{"formula": "C₉H₁₀N₄O", "sg": "P1̄", "xc": "r2SCAN+rVV10", "single-crystal elastic constant C44 [GPa]": 4.8, "single-crystal elastic constant C55 [GPa]": 10.3, "single-crystal elastic constant C66 [GPa]": 8.1, "single-crystal elastic constant C14 [GPa]": 5.4, "single-crystal elastic constant C15 [GPa]": -10.1, "single-crystal elastic constant C16 [GPa]": -8.6}
{"formula": "La3PtAu2", "sg": "Immm", "xc": "r2SCAN", "N(E_F) with SOC [per eV per atom]": 0.61}
{"formula": "2H-WS2", "sg": "P63/mmc", "xc": "r2SCAN+rVV10", "in-plane (ab) hole effective mass [m_e]": 0.63, "hole effective mass along c [m_e]": 0.75, "lab value": "WS2 (single layer, P63/mmc): hole mass = 0.39 m_e (monolayer, film, 300 K, parabolic fit of ARPES bands), hole mass = 0.4 m_e (monolayer, film, 110 K, ARPES)"}
{"formula": "Ga₂Hf₂V", "sg": "P4/mbm", "xc": "r2SCAN", "average net Bader charge per Hf atom [e]": 1.33, "average net Bader charge per V atom [e]": 0.43, "average net Bader charge per Ga atom [e]": -1.54}
{"formula": "Ga3ThBr7", "sg": "Cm", "xc": "r2SCAN+rVV10", "E_form [eV per atom]": -1.13}
{"formula": "ScPtGa5", "sg": "P4/mmm", "xc": "r2SCAN", "per-atom electron population of the occupied Sc(3d) states": 2.1, "occupied Sc 3d band center relative to the Fermi level [eV]": -2.62, "per-atom electron population of the occupied Pt(5d) states": 8.9, "occupied Pt 5d band center relative to the Fermi level [eV]": -4.79, "per-atom electron population of the occupied Ga(4s) states": 1.1, "occupied Ga 4s band center relative to the Fermi level [eV]": -6.95}
{"formula": "NaNpVCl6", "sg": "P-31c", "xc": "r2SCAN+U+rVV10", "V/N [Å³/atom]": 25.7}
{"formula": "Sr2Zn2Al", "sg": "Immm", "xc": "r2SCAN", "magnitude of C_Q(Zn) [MHz]": 11.6, "highest nuclear quadrupole resonance frequency of zinc [MHz]": 3.28, "principal EFG component V_zz at the Al site [×10²¹ V/m²]": 1.55, "EFG asymmetry parameter η at the Al site": 0.12, "magnitude of C_Q(Al) [MHz]": 5.49, "highest nuclear quadrupole resonance frequency of aluminum [MHz]": 1.64}